When Ga₂AlN₃ (space group P3m1, No. 156) (+6.75% shear strain between [1-100] and [0001]) is calculated with WC, the hole effective mass (harmonic mean over directions) is 0.453 m_e.

We ran PBEsol on defect chalcopyrite ZnGa2Se4 (space group I-4) (-2% biaxial strain in the (001) plane) and found that its hole effective mass (harmonic mean over directions) is 0.250 m_e, its energy relative to the unstrained structure is 4.141 meV/atom and its avg. in-plane stress (+ = tension) is -1.368 GPa.

When ordered WSe₁.₂₅Te₀.₇₅ (space group P3m1, No. 156) is calculated with RPBE, the theoretical band gap Eg is 0.61 eV.

We ran LDA on a 2D form of NbSnSe₄ and found that its density of states within about 0.2 eV of the Fermi energy is 0.435 states/eV per atom.

When SnPbSi₂Ge₄ (space group Fmm2, No. 42) (-3% biaxial strain in the (001) plane) is calculated with PBEsol, the length of lattice vector a is 8.014 angstrom, the cell parameter along the b axis is 8.068 angstrom, the c-axis lattice parameter is 12.14 angstrom, the ρ is 5.691 g/cc, the average nearest-neighbor distance ⟨dNN⟩ is 2.473 angstrom and the shortest Pb–neighbor distance in the first coordination shell is 2.610 angstrom.

When a 2D form of SnBiSbTe₄ (+2% uniaxial strain in its plane, at right angles to a shortest lattice vector) is calculated with HSE06@PBE, the EA is 4.39 eV.

We ran MACE-MPA-0 (machine-learned potential) on RhCu (space group R3̄m, No. 166) and found that its formation energy from the elements is 0.06 eV per atom.

We ran PBEsol on Mn2CoNi (space group Pmmm) (+2% biaxial strain in the (001) plane, other dimensions held) and found that its average nearest-neighbor distance ⟨dNN⟩ is 2.441 angstrom and its shortest Mn–neighbor distance in the first coordination shell is 2.425 angstrom.

Experimentally, InS (orthorhombic, Pnnm) has a smallest direct gap of 2.58 eV (single crystal, 10 K, optical absorption). We ran r²SCAN0 on InS (space group C2/m) and found that its theoretical minimum direct energy gap is 2.994 eV.

We ran PBEsol on In₂Ga₂NAs₃ (space group Pm, No. 6) and found that its compression modulus is 71 GPa.

We ran PBEsol on Zr₂NbN₃ (space group C2/m, No. 12) (remark: doubtful: it includes the strain energy of another functional's geometry) and found that its ΔE vs. Immm order is -3.288 meV/atom.

When Ca₃TiO₅ (space group I4/mcm, No. 140) is calculated with PBEsol, the hole effective mass (harmonic mean over directions) is 1.273 m_e.